Simulation summary

PbZnTe2 in R-3m / DFT-PBE / mean atomic volume 29.3 Å^3/atom
PrNi$_2$Hg in Pnma, no. 62 / DFT-PBE / mean atomic volume 19.6 Å^3/atom
TaNb in Cmmm, no. 65 / DFT-PBEsol / transverse acoustic velocity v$_T$ in polycrystalline form 2.060 km/s / elastic-constant Debye temperature T$_D$ 265.9 K; vs lab value: TaNb (alloy, Im-3m): Debye temperature 260 K (calorimetric, low-temperature specific heat)
Hf2S2SeTe in P3m1 / MACE-MPA-0 (machine-learned potential) (remark: doubtful: it includes the strain energy of another functional's geometry) / heat of formation -1.16 eV atom⁻¹
fluorite IrO2 in Fm-3m / DFT-PBE / N(E) within ~0.2 eV of E$_F$ 0.459 states/eV per atom / avg. Fermi velocity v$_F$ 4.708 10⁵ m/s
ZnIn$_2$S$_4$ in Ama2, no. 40 / PET-OMat-S (machine-learned potential) / mean atomic volume 25.0 Å^3/atom; vs lab value: ZnIn2S4 (R3m): volume 22.65 Å³/atom (diffraction)
4H-SiC, P63mc starting geometry (form 1) / DFT-PBEsol / unit cell dimension a 3.078 Å / unit-cell edge length c 10.08 Å / calculated density 3.221 g/cm³ / mean nearest-neighbour distance 1.885 Å / shortest distance between silicon and a neighbouring atom 1.883 Å; vs lab value: a = 3.08 Å (4H, may contain about 1 at% Al, X-ray diffraction), density 3.21 g/cm³ (4H)
AcI$_3$ in P6$_3$/m, no. 176 / DFT-PBEsol / low-frequency dielectric constant 9.1
LiSbF$_2$Br$_2$ in P4mm, no. 99 / PBE+D3(BJ) / calculated density 4.627 g/cm³ / mean nearest-neighbour distance 2.447 Å / unit cell dimension a 3.791 Å / unit-cell edge length c 8.153 Å / Li-site bond length averaged over the 5 nearest neighbours 2.706 Å
InGaBi2 in P-4m2 / r2SCAN+D3(BJ) (remark: doubtful) / N(E) within ~0.2 eV of E$_F$ 0.062 states/eV per atom
cubic double perovskite Sr₂MnWO₆ / DFT (LDA) / N(E) within ~0.2 eV of E$_F$ 0.269 states/eV per atom / spin polarisation in the vicinity of the Fermi level -98.99 % / largest atomic spin magnetic moment 1.230 μB; vs lab value: Sr2MnWO6 (P21/c): ordered moment 4.54 μB (for Mn, 2.4 K, neutron powder diffraction)
V in Im-3m, no. 229 / DFT (r2SCAN) / N(E) within ~0.2 eV of E$_F$ 1.665 states/eV per atom / avg. Fermi velocity v$_F$ 4.133 10⁵ m/s
CdZn$_2$S$_3$ in P3m1, no. 156 / HSE06@PBE / calculated direct gap E$_g$,dir 2.511 eV
MgZn$_4$O$_5$ in P6$_3$mc, no. 186 / MACE-MPA-0 (machine-learned potential) / bulk elastic modulus 129 GPa
Os$_2$N$_3$F$_3$ in C2, no. 5 / r2SCAN+rVV10 (remark: doubtful: it includes the strain energy of another functional's geometry) / heat of formation -0.57 eV atom⁻¹
AgCrS$_2$ in R3m, no. 160, ε = +1.5% along [1-100], all other strain components zero / DFT-PBEsol (remark: doubtful) / orientationally averaged effective hole mass (harmonic average) 0.774 mₑ
BP in R3m, no. 160 / rev-vdW-DF2 / calculated density 2.176 g/cm³ / mean nearest-neighbour distance 1.854 Å / unit cell dimension a 3.210 Å / unit-cell edge length c 10.72 Å / P-site bond length averaged over the 3 nearest neighbours 1.854 Å; vs lab value: BP (cubic, F-43m): density 2.97 g/cm³
CdI2-type HfS$_2$, biaxially strained by +2% in the (0001) plane, cell otherwise fixed / HSE06@PBE / calculated electronic band gap 1.91 eV; vs lab value: unstrained HfS2 (1T, CdI2-type, P-3m1): band gap 1.99 eV (300 K, optical absorption)
VFeO$_3$ in R-3, no. 148 / PBE+U / unit cell dimension a 5.120 Å / unit-cell edge length c 13.97 Å; vs lab value: a = 5.026, c = 13.735 Å (ilmenite)
HfTiN$_2$ in P-3m1, no. 164, at the lattice parameters of HfMoN$_2$ / DFT-PBEsol / mean nearest-neighbour distance 2.184 Å / Ti-site bond length averaged over the 6 nearest neighbours 2.145 Å
W$_2$NbCrN$_4$ in P3m1, no. 156, (0001) biaxial strain, ε = +1% / DFT-PBEsol / N(E) within ~0.4 eV of E$_F$ 0.490 states/eV per atom / E$_{strain}$ 4.505 meV/atom / average in-plane normal stress (+ tensile, − compressive) 7.238 GPa
In4SiGe3O14 in R-3m / HSE06@PBE / calculated direct gap E$_g$,dir 2.762 eV
rutile GeO2 in P42/mnm / WC / mean atomic volume 9.7 Å^3/atom; vs lab value: volume 9.23 Å³/atom (diffraction)
Sr3ZrTi2O9 in Cmmm / DFT (r2SCAN) / heat of formation -3.52 eV atom⁻¹